First-principles data

A neutral Ge vacancy (site 3 of 15) in Ge15Si (P3m1) (48-atom cell) was studied in PBE (remark: doubtful: the moment doesn't fit the electron count, so bands are partly filled on this k-mesh), where its calculated HOMO-LUMO energy gap ΔE$_{HL}$ equals 0.000 eV.
The (1 0 0) surface plane of GdFeO3-type barium zirconium trisulfide (3.5 Å thick) was studied in PBEsol, where its IP equals 4.79 eV.
A 2D slab of 4H-tin(IV) sulfide (thickness of 5 layers) was studied in PBE+D3(BJ) (remark: doubtful), where its IP equals 6.56 eV. When SnS2 (P-3m1) is measured, the ionisation energy is 6.44 eV (single crystal, 300 K, slight surface contamination, possible band bending, XPS).
Within PBE+D3(BJ), L12 LaPb$_3$ is found to have a formation energy from the elements of -0.50 eV per atom. In experiments on it, the formation enthalpy is -229.3 kJ/mol (300 K, direct isoperibol calorimetry).
Within HSEsol, the (11-20) surface of Cd2SeTe (P3m1) (11.0 Å film) is found to have an EA of 3.88 eV.
Within PBE, As$_3$Br$_2$INb$_3$ (Cm) is found to have a mean separation ⟨d⟩ between iodine and its 2 closest neighbors of 2.806 angstrom and a mean separation ⟨d⟩ between bromine and its 2 closest neighbors of 2.662 angstrom.
Cd$_2$GaIn$_3$S$_8$ (C2) was studied in r2SCAN+D3(BJ) (remark: doubtful: it includes the strain energy of another functional's geometry), where its mixing enthalpy with respect to Ama2 CdIn$_2$S$_4$ and Ama2 CdGa$_2$S$_4$ equals 2.969 meV per atom.
Within rSCAN, Zr4Co4BiSb3 (P-43m) is found to have a calculated band gap of 1.15 eV.
An isolated sheet of Ga4Te2SeS (No. 8) (thickness 1 layer) was studied in PBE+D3(BJ), where its average distance from each atom to its closest neighbor equals 2.482 angstrom, its vertical distance between the top and bottom atoms equals 5.215 angstrom, its lattice constant a equals 3.896 angstrom and its length of lattice vector b equals 6.693 angstrom.
Within PBE, N$_8$Nb$_7$Ta (Pmm2) is found to have an average DOS within approximately ±0.4 eV of the Fermi level of 0.201 states/eV per atom.
Al$_4$As$_3$P (P-43m) was studied in r²SCAN, where its calculated largest E$_g$ near the Fermi energy equals 1.693 eV and its calculated HOMO-LUMO energy gap ΔE$_{HL}$ equals 1.693 eV.
Within r²SCAN, a substitutional Ag impurity at the Pd site in C15 Pd$_2$Sr (1 in every 16 substituted) is found to have an average DOS within approximately ±0.4 eV of the Fermi level of 0.384 states/eV per atom.
A neutral N vacancy defect (site 2 of 4) in GeN$_4$Si$_2$ (P2$_1$/m) (calculated in a cell of 28 atoms) was studied in PBE, where its average outward movement of the atoms coordinating the defect site equals -0.072 angstrom and its greatest distance moved by any host atom equals 0.228 angstrom.
Within PBE, CoPdSi$_2$ (P2$_1$) is found to have a formation energy from the elements of -0.41 eV per atom.
A substitutional Al impurity at the Sn site in MgO$_4$SnZn (Imma) (1 in every 4 substituted) was studied in PBE (remark: doubtful: it includes the strain energy of another functional's geometry), where its substitutional energy equals -2.19 eV.
GeO$_6$Te$_2$ (P2$_1$/c) was studied in PBE, where its calculated largest E$_g$ near the Fermi energy equals 3.726 eV and its calculated HOMO-LUMO energy gap ΔE$_{HL}$ equals 3.726 eV.
A substitutional Mn impurity at the Ti site (site 1 of 3) in Si$_4$Ti$_3$W (Pmm2) (1 in every 12 substituted) was studied in r2SCAN+rVV10 (remark: doubtful: it includes the strain energy of another functional's geometry), where its substitutional energy equals 1.00 eV.
Within WC, a neutral S vacancy in TlBiS2 (R-3m) (28-atom cell, from the pure elements) (remark: doubtful: it includes the strain energy of another functional's geometry) is found to have an E$_{form}$ of 1.86 eV.
The (1 1 0) surface plane of rock salt magnesia (8.9 Å thick) was studied in HSE06@PBE, where its calculated band gap equals 3.67 eV. Experiment gives bulk MgO (Fm-3m) a band gap of 7.7 eV (direct, optical).
Within PET-MAD-S 1.6 (machine-learned potential), the (100) surface of WMoSi4 (C2/m) (15.6 Å film) is found to have a γ$_{surf}$ of 2.14 J m-2.
Within PBEsol, vacancy-ordered double perovskite Cs2TeBr6 (Fm-3m) is found to have a m$_e$* of 0.39 m0.
Within r²SCAN, the (11-20) surface plane of Si$_3$Sn (P3m1) (4.0 Å thick hydrogen-passivated film) is found to have a calculated lowest direct band-gap energy E$_{dir}$ of 3.331 eV.
Ga3Al5Sb8 (Cm) was studied in r²SCAN, where its hole effective mass (harmonic mean over directions) equals 0.138 m0.
Within PBE, AgTi$_2$ (I4/mmm) is found to have an average DOS within approximately ±0.2 eV of the Fermi level of 0.731 states/eV per atom and a ⟨v$_F$⟩ of 3.274 10⁵ m/s.